DFT results

DFT (PBE) gives ZrMo3Fe3Ge6 (Cmm2) (+2.4% shear strain between [010] and [100]) (remark: not the ground state) a density of states within about 0.4 eV of the Fermi level of 0.632 states/eV per atom, a spin polarisation near the Fermi level of -21.77 %, a largest spin moment on one atom of 2.235 μB, an energy relative to the unstrained cell of 2.610 meV/atom and a shear stress of 2.229 GPa. vdW-DF-C09 predicts that Ti2SSe2Te (Cm) has a density of states within about 0.2 eV of the Fermi level of 0.298 states/eV per atom. DFT (PBE) gives ZnHgSe2 (R3m) (+1.6% biaxial strain in the (11-20) plane) a strain normal to the (11-20) plane of -1.379 %. DFT (PBE) gives Al2PAs (P3m1) an electron effective mass of 0.38 m_e. PET-OMat-S (machine-learned potential) predicts that nickel selenide (P42/mmc) (+1.5% uniaxial strain along [001]) has an energy relative to the unstrained cell of 1.237 meV/atom and a uniaxial stress, positive in tension of 1.423 GPa. PBE+D3(BJ) predicts that Ga2SeTe2 (C2/m) has a calculated band gap of 0.00 eV. Experiment gives Ga2SeTe2 (defect zincblende, vacancies without long-range order, F-43m) a band gap of 1.27 eV (optical transmission and reflectance). DFT (LDA) gives Mn3GeC (Pm-3m) a magnetic moment of 0.65 μB/atom. mBJ gives InMg6LiO8 (P4/mmm) (on the lattice of LiMg6GaO8) an electron effective mass of 0.53 m_e.